compound & space group & system & method & remark & result & lab value \\
\hline
Co$_{2}$Fe$_{3}$O$_{5}$ & R-3m & -0.5% [0001] uniaxial strain & PBEsol & - & unit-cell edge length a 3.067 angstrom; density 6.467 g cm⁻³; average nearest-neighbour interatomic distance 2.103 angstrom; shortest Co–neighbor distance in the first coordination shell 2.096 angstrom; longest Co bond length in the first coordination shell 2.115 angstrom & - \\
Al$_{5}$Rh$_{2}$Ru$_{3}$ & P4/mmm & - & PBEsol & - & unit-cell edge length a 2.972 angstrom; c lattice constant 14.88 angstrom; density 8.134 g cm⁻³; average nearest-neighbour interatomic distance 2.565 angstrom; shortest Rh–neighbor distance in the first coordination shell 2.595 angstrom; longest Rh bond length in the first coordination shell 2.595 angstrom & - \\
Mn2ZrTiO6 & R3 & +1.2% biaxial strain in the (0001) plane & PBEsol & not the ground state & unit-cell edge length a 5.330 angstrom; c lattice constant 13.89 angstrom; density 5.026 g cm⁻³; average nearest-neighbour interatomic distance 2.008 angstrom; shortest Ti–neighbor distance in the first coordination shell 1.924 angstrom; longest Ti bond length in the first coordination shell 2.061 angstrom & - \\
β-Sn$_{3}$N$_{4}$ & - & - & r2SCAN & - & unit-cell edge length a 8.856 angstrom; c lattice constant 3.439 angstrom; density 5.859 g cm⁻³; average nearest-neighbour interatomic distance 2.032 angstrom & Sn3N4 (γ, spinel, Fd-3m): density 7.42 g/cm³ \\
PbSiCSn & Pmm2 & - & rev-vdW-DF2 & - & unit-cell edge length a 3.130 angstrom; lattice constant b 3.412 angstrom; c lattice constant 8.507 angstrom; density 6.690 g cm⁻³; average nearest-neighbour interatomic distance 2.216 angstrom & - \\
Ni$_{2}$Pt & P2/m & - & PBEsol & - & unit-cell edge length a 4.398 angstrom; lattice constant b 2.635 angstrom; c lattice constant 6.274 angstrom; density 14.28 g cm⁻³; average nearest-neighbour interatomic distance 2.518 angstrom; ∠(a, c) of the conventional cell 92.09 deg & - \\
Ni$_{3}$Pt & P2/m & under 12 GPa pressure & PBE & - & unit-cell edge length a 2.546 angstrom; lattice constant b 4.230 angstrom; c lattice constant 4.384 angstrom; density 13.07 g cm⁻³; average nearest-neighbour interatomic distance 2.453 angstrom; shortest Ni–neighbor distance in the first coordination shell 2.442 angstrom & - \\
In5P2As3 & Imm2 & - & r2SCAN & - & unit-cell edge length a 4.263 angstrom; lattice constant b 21.32 angstrom; c lattice constant 6.020 angstrom; density 5.225 g cm⁻³; average nearest-neighbour interatomic distance 2.591 angstrom; shortest In–neighbor distance in the first coordination shell 2.564 angstrom & - \\
PtCoFe$_{6}$ & P4/mmm & (001) biaxial strain, ε = +1% & PBEsol & - & unit-cell edge length a 4.086 angstrom; c lattice constant 5.682 angstrom; density 10.31 g cm⁻³; average nearest-neighbour interatomic distance 2.468 angstrom; shortest Fe–neighbor distance in the first coordination shell 2.447 angstrom; longest Fe bond length in the first coordination shell 2.989 angstrom & - \\
SnCr$_{3}$N & R-3m & - & PBE & - & unit-cell edge length a 5.593 angstrom; c lattice constant 6.865 angstrom; density 7.734 g cm⁻³; average nearest-neighbour interatomic distance 2.142 angstrom & - \\
SnWO5 & Cm & +1.5% biaxial strain in the (001) plane & r2SCAN & - & unit-cell edge length a 12.71 angstrom; lattice constant b 7.267 angstrom; c lattice constant 7.110 angstrom; density 6.982 g cm⁻³; average nearest-neighbour interatomic distance 1.904 angstrom; shortest Sn–neighbor distance in the first coordination shell 1.912 angstrom & - \\
AlGa$_{2}$GdO$_{6}$ & R3 & +0.75% [0001] uniaxial strain & PBEsol & - & unit-cell edge length a 5.134 angstrom; c lattice constant 13.65 angstrom; density 6.709 g cm⁻³; average nearest-neighbour interatomic distance 1.947 angstrom; shortest Gd–neighbor distance in the first coordination shell 2.202 angstrom; longest Gd bond length in the first coordination shell 2.472 angstrom & - \\
Ta$_{6}$O$_{13}$ & C2/m & (001) biaxial strain, ε = +0.8% & PBE & - & unit-cell edge length a 12.38 angstrom; lattice constant b 4.095 angstrom; c lattice constant 10.59 angstrom; density 8.124 g cm⁻³; average nearest-neighbour interatomic distance 1.947 angstrom; shortest Ta–neighbor distance in the first coordination shell 1.814 angstrom & - \\
ordered SrHf$_{0.5}$Ti$_{0.5}$O$_{3}$ & P4/mmm & under 3 GPa pressure & PBE & - & unit-cell edge length a 4.035 angstrom; c lattice constant 8.003 angstrom; density 6.340 g cm⁻³; average nearest-neighbour interatomic distance 2.141 angstrom; shortest Ti–neighbor distance in the first coordination shell 1.923 angstrom; longest Ti bond length in the first coordination shell 2.018 angstrom & - \\
W$_{3}$CrC$_{2}$N$_{2}$ & Fmm2 & (001) biaxial strain, ε = +2.4% & PBEsol & - & unit-cell edge length a 5.675 angstrom; lattice constant b 5.802 angstrom; c lattice constant 9.727 angstrom; density 13.59 g cm⁻³; average nearest-neighbour interatomic distance 2.157 angstrom; shortest N–neighbor distance in the first coordination shell 2.157 angstrom & - \\
SnCd$_{2}$Ag$_{4}$Mg & R-3m & - & PBE & - & unit-cell edge length a 4.801 angstrom; c lattice constant 24.04 angstrom; density 8.299 g cm⁻³; average nearest-neighbour interatomic distance 2.896 angstrom; shortest Sn–neighbor distance in the first coordination shell 2.981 angstrom; longest Sn bond length in the first coordination shell 3.035 angstrom & - \\
HfTiO4 & R-3m & - & PBEsol & - & unit-cell edge length a 3.491 angstrom; c lattice constant 16.79 angstrom; density 8.162 g cm⁻³; average nearest-neighbour interatomic distance 2.088 angstrom & HfTiO4 (Pbcn): density 7.21 g/cm³ \\
alpha-MgCl2 & R-3m & - & PBE+D3(BJ) & - & unit-cell edge length a 3.617 angstrom; c lattice constant 17.57 angstrom; density 2.382 g cm⁻³; average nearest-neighbour interatomic distance 2.501 angstrom & a = 3.632, c = 17.795 Å, density 2.3 g/cm³ (298 K) \\
ordered Sc$_{0.4}$In$_{0.4}$Al$_{0.2}$N & R3m & -2.25% [0001] uniaxial strain & PBEsol & - & unit-cell edge length a 3.178 angstrom; c lattice constant 37.80 angstrom; density 6.275 g cm⁻³; average nearest-neighbour interatomic distance 2.205 angstrom; shortest In–neighbor distance in the first coordination shell 2.270 angstrom; longest In bond length in the first coordination shell 2.308 angstrom & - \\
FePtNi6 & P4/mmm & +3% uniaxial strain along [110] & PBE & - & unit-cell edge length a 3.664 angstrom; c lattice constant 7.041 angstrom; density 10.60 g cm⁻³; average nearest-neighbour interatomic distance 2.504 angstrom; shortest Fe–neighbor distance in the first coordination shell 2.487 angstrom; longest Fe bond length in the first coordination shell 2.628 angstrom & - \\
ordered SnS$_{1.25}$Se$_{0.75}$ & Cm & +1.5% [010] uniaxial strain & PBE+D3(BJ) & - & unit-cell edge length a 24.28 angstrom; lattice constant b 3.790 angstrom; c lattice constant 6.439 angstrom; density 5.072 g cm⁻³; average nearest-neighbour interatomic distance 2.616 angstrom; shortest Sn–neighbor distance in the first coordination shell 2.581 angstrom & - \\
Al$_{2}$Pt$_{3}$Co$_{3}$ & Fmmm & without spin polarization & PBEsol & - & unit-cell edge length a 7.229 angstrom; lattice constant b 7.469 angstrom; c lattice constant 7.525 angstrom; density 13.34 g cm⁻³; average nearest-neighbour interatomic distance 2.599 angstrom & - \\
In4P3As & Amm2 & - & PBE & - & unit-cell edge length a 4.252 angstrom; lattice constant b 8.507 angstrom; c lattice constant 12.03 angstrom; density 4.786 g cm⁻³; average nearest-neighbour interatomic distance 2.592 angstrom & - \\
demicheleite-(Cl) (BiSCl) & - & - & r2SCAN+D3(BJ) & - & unit-cell edge length a 7.808 angstrom; lattice constant b 3.989 angstrom; c lattice constant 9.919 angstrom; density 5.945 g cm⁻³; average nearest-neighbour interatomic distance 2.712 angstrom; shortest S–neighbor distance in the first coordination shell 2.614 angstrom & a = 7.751, b = 3.995, c = 9.992 Å (diffraction, on the paper's own axes), density 6.04 g/cm³ (298 K, X-ray) \\